First-principles data

diamond cubic elemental silicon(001) slab, film thickness: 9.6 Å, termination: H by HSE06@PBE => computed lowest direct bandgap 1.991 eV; vs observed: bulk Si (Fd-3m): smallest direct gap = 3.4 eV (298 K, at Γ)
Al3PAs2 (space group I-4m2), (100) surface, 7.9 Å film by PBEsol => computed lowest direct bandgap 1.535 eV
Ga3TeSe2 (space group Cm), freestanding sheet, 1 ML by PBE0@PBE => computed lowest direct bandgap 3.286 eV
ordered Zr0.5Ti0.5O2(100) slab (space group Pmn21), t_film = 3.9 Å by HSE06 => computed lowest direct bandgap 5.949 eV; vs observed: bulk Zr0.5Ti0.5O2 (alloy, Pbcn): band gap = 3.65 eV (diffuse reflectance at room temperature)
As2Te3 (arsenic(III) telluride) (space group C2/m), freestanding sheet, number of layers: 2 by HSE06 => computed lowest direct bandgap 0.840 eV; vs observed: bulk As2Te3 (C2/m): band gap = 0.43 eV
CdI2-type tin(IV) selenide by HSEsol => computed lowest direct bandgap 1.450 eV; vs observed: smallest direct gap = 1.97 eV (CdI2 type, single crystal, 77 K, allowed direct transitions, optical absorption edge)
ordered In0.5Ga0.5P0.5As0.5 (space group P3m1) by HSEsol => computed lowest direct bandgap 1.093 eV
gamma-tellurium(IV) oxide(001) slab, t_film = 17.6 Å by PBE => computed lowest direct bandgap 3.014 eV; vs observed: bulk TeO2 (alpha-TeO2 (paratellurite), P41212): smallest direct gap = 3.79 eV (powder, diffuse reflectance spectroscopy)
CdI2-type hafnium disulphide, freestanding sheet, number of layers: 2 by rev-vdW-DF2 => computed lowest direct bandgap 2.039 eV
ordered InTe0.5Se0.5 (space group P3m1), freestanding sheet, number of layers: 3 by rev-vdW-DF2 => computed lowest direct bandgap 0.564 eV
HgNa2O2(110) slab (space group I4/mmm), t_film = 9.8 Å by PBE0@PBE => computed lowest direct bandgap 4.236 eV
rocksalt barium monoxide by RPBE => computed lowest direct bandgap 2.326 eV; vs observed: smallest direct gap = 3.98 eV (NaCl type, single crystal, 2 K, direct gap at X point)
CsRbH2 (space group R-3m), (11-20) surface, 6.6 Å film by PW91 => computed lowest direct bandgap 1.988 eV
ZrO2 (zirconium oxide), (010) surface slab, thickness ≈ 8 Å, Hf substituted for the outermost Zr by r²SCAN => computed lowest direct bandgap 2.450 eV
MgPbSeTe (space group R3m), (11-20) surface, 8.5 Å film by r²SCAN => computed lowest direct bandgap 2.085 eV
matlockite PbFCl(100) slab, t_film = 4.1 Å by HSE06@PBE => computed lowest direct bandgap 4.951 eV; vs observed: bulk PbFCl (P4/nmm): band gap = 5.2 eV (single crystal, reflection spectroscopy)
CsMgCl3 (cesium magnesium trichloride), (11-20) surface slab, ~7 Å thick, indexed on the ordered crystal's axes, outermost Cl replaced by H by PBE0@PBE => computed lowest direct bandgap 5.895 eV
Pb3S2Se(010) slab (space group Immm), t_film = 12.0 Å by HSEsol => computed lowest direct bandgap 1.516 eV
MoAsF (space group R3m), sheet, 1 layer by PBE+D3(BJ) => computed lowest direct bandgap 1.440 eV
SnHfS4(110) slab (space group Imma), t_film = 5.1 Å by HSE06@PBE => computed lowest direct bandgap 2.210 eV
β-Sn3N4 (space group P63/m) by r²SCAN => computed lowest direct bandgap 0.572 eV; vs observed: Sn3N4 (γ, spinel, Fd-3m): band gap = 1.55 eV
Al5P2As3 (space group Cm), (010) surface, 7.9 Å film by revPBE+D3(BJ) => computed lowest direct bandgap 1.466 eV
alpha-quartz silicon dioxide(0001) slab (space group P3121), t_film = 5.5 Å by PW91 => computed lowest direct bandgap 3.688 eV; vs observed: bulk SiO2 (P42/mnm): optical gap = 8.75 eV (single crystal, 290 K, optical absorption threshold)
ordered ZnS0.25Se0.75(11-20) slab (space group R3m), t_film = 5.9 Å by PBEsol => computed lowest direct bandgap 2.077 eV
Cd2SeTe (space group P3m1) by HSEsol => computed lowest direct bandgap 1.036 eV
ScAlO3 (scandium orthoaluminate) (space group R3c), (11-20)-oriented surface, t_film = 5.1 Å by PBEsol => computed lowest direct bandgap 3.579 eV
ordered Ga0.8Al0.2P (space group R3m) by PBEsol => computed lowest direct bandgap 1.732 eV
LiMgP(10-10) slab (space group P-62m), t_film = 5.7 Å by HSE06@PBE => computed lowest direct bandgap 1.065 eV
AgTaS3 (space group Cmcm) by r²SCAN (remark: doubtful: the gap is so narrow that the bands may be crossed or inverted) => computed lowest direct bandgap 0.425 eV
alpha-lithium gallium oxide(11-20) slab (space group R-3m), t_film = 5.8 Å by PBEsol => computed lowest direct bandgap 2.558 eV; vs observed: bulk LiGaO2 (orthorhombic, Pna21): band gap = 5.6 eV
SnPb5O6 (space group Pm), freestanding sheet, 1 ML by PBE0@PBE => computed lowest direct bandgap 3.888 eV
R8 germanium(11-20) slab, film thickness: 12.3 Å, termination: H by PBEsol => computed lowest direct bandgap 0.479 eV